Computed values

* chalcopyrite CuInS2: PBEsol volume 21 Å^3/atom; vs lab value: volume = 21.20 Å³/atom (diffraction)
* nickelphosphide (Ni3P): PBE shear modulus (isotropic average) 56.7 GPa, isotropic Young's modulus 156 GPa, ν (polycrystalline) 0.372, elastic stiffness coefficient c11 260 GPa, elastic stiffness coefficient c12 179 GPa, elastic stiffness coefficient c13 167 GPa
* KAg2SbS3 in P-1: r²SCANh calculated E_gap 2.6 eV
* wurtzite GaN: r²SCAN+D4 ΔEf -0.7 eV per atom; vs lab value: formation enthalpy = -160 kJ/mol (298 K, thermochemical tables)
* rock-salt BaS: PBEsol ΔEf -2.1 eV per atom; vs lab value: formation enthalpy = -460.2 kJ/mol (298.15 K)
* tetragonal BaMoO4: r²SCAN+rVV10 volume 16 Å^3/atom; vs lab value: volume = 16.67 Å³/atom (298 K, diffraction)
* rock-salt PbTe in Fm-3m, on the r2SCAN+rVV10 structure: G0W0 and the Wannier-Mott model, for the lowest exciton, which may be dark or indirect (remark: with the binding by the Wannier–Mott model) calculated optical band gap 1.24 eV; vs lab value: band gap = 0.32 eV (298 K)
* TmIn3 in Pm-3m: BLYP a-axis length 4.739 Å; vs lab value: a = 4.549 Å (diffraction)
* B20 RuGe in P213: revPBE ΔEf -0.2 eV per atom
* rock-salt NaCl: revPBE+D3 TO(Γ) frequency 181 cm^-1; vs lab value: zone-centre TO phonon = 165 cm⁻¹ (rock salt)
* CrSi in P213: rVV10 a-axis length 4.607 Å; vs lab value: a = 4.607 Å
* La4FeSb2S10 in Pbcm: LDA ΔEf -1.5 eV per atom
* InCl3 in C2/m: HSEsol calculated min. direct gap 5.24 eV
* zinc-blende BAs: PBE (remark: of the electrons alone, at long wavelengths) optical refractive index 3.14, optical birefringence 0.000; vs lab value: refractive index = 3.04 (at 908 nm, Fabry-Perot interference)
* RbInS2 in C2/c, on the r2SCAN+rVV10 structure: GLLB-SC calculated min. direct gap 4.23 eV
* LaCoGe3 in I4mm: r2SCAN compressional wave velocity vp 4.95 km/s, shear wave velocity 2.83 km/s, θD 353 K
* LaAu2Ge2 in I4/mmm: AM05 volume 20 Å^3/atom
* LiIO3 in P63, on the r2SCAN structure: r²SCAN with independent particles and HSE06's gap ion-clamped dielectric constant 3.69; vs lab value: electronic permittivity = 3.61 (in the basal plane, measured optical dielectric tensor)
* corundum-type Ti2O3 in R-3c: AM05 spin moment at the Ti site 0.00 μB
* LiBaB9O15 in R-3c: PBE ΔEf -2.5 eV per atom
* antifluorite K2S: rVV10 volume 33 Å^3/atom; vs lab value: volume = 33.65 Å³/atom (diffraction)
* CsGdHgSe3 in Cmcm: r²SCAN0 (remark: in its own antiferromagnetic order) magnetic moment per atom 0.0 Bohr magnetons per atom
* zinc-blende GaP in F-43m, on the r2SCAN structure: G0W0 and the Wannier-Mott model, for the lowest exciton, which may be dark or indirect (remark: estimated for the indirect exciton, with the direct one at 2.88 eV, and with the binding by the Wannier–Mott model) calculated optical band gap 2.41 eV; vs lab value: band gap = 2.24 eV (sphalerite, 298 K)
* hexagonal close-packed Tm: PBE (remark: 4f moments left out) spin moment at the Tm site 0.00 μB; vs lab value: ordered moment = 7 μB (hexagonal, for Tm, neutron diffraction)
* matlockite-type SrClF in P4/nmm: PBE+D3 elastic stiffness coefficient c33 75.8 GPa, elastic stiffness coefficient c44 26.9 GPa, elastic stiffness coefficient c66 29.6 GPa; vs lab value: C33 = 76.8 GPa (ultrasonic and Brillouin scattering), C44 = 28.7 GPa (ultrasonic and Brillouin scattering), C66 = 31.5 GPa (ultrasonic and Brillouin scattering)
* Rb2In2(Te4O10)(TeO3)2 in P-1, on the r2SCAN structure: CAM-B3LYP calculated min. direct gap 7.42 eV
* rock-salt AgBr in Fm-3m: PBE calculated min. direct gap 2.44 eV; vs lab value: AgBr (phase not stated): smallest direct gap = 4.44 eV (4.2 K, exciton peak plus binding energy, optical absorption)
* Lu5Sn3 in P63/mcm: HSE06 ΔEf -0.8 eV per atom
* Ag in Fm-3m: r2SCAN compressional wave velocity vp 3.71 km/s, shear wave velocity 1.68 km/s, θD 215 K; vs lab value: longitudinal speed of sound = 3.7 km/s, transverse speed of sound = 1.61 km/s (polycrystal, 295 K), Debye temperature = 216 K (from elastic constants, from sound velocities)
* α-Dy2S3: r2SCAN volume 21 Å^3/atom; vs lab value: volume = 21.38 Å³/atom (diffraction)
* NaOsO3 in Pnma: HSE06 shear modulus (isotropic average) 105 GPa, isotropic Young's modulus 261 GPa, ν (polycrystalline) 0.246, elastic stiffness coefficient c11 305 GPa, elastic stiffness coefficient c12 77.2 GPa, elastic stiffness coefficient c13 147 GPa
* BaPd(IO3)4 in P1: revTPSS a-axis length 5.893 Å, unit-cell parameter b 7.395 Å, length of lattice vector c 8.028 Å, unit-cell parameter α 105.38 degrees, angle β between lattice vectors a and c 93.71 degrees, γ 113.33 degrees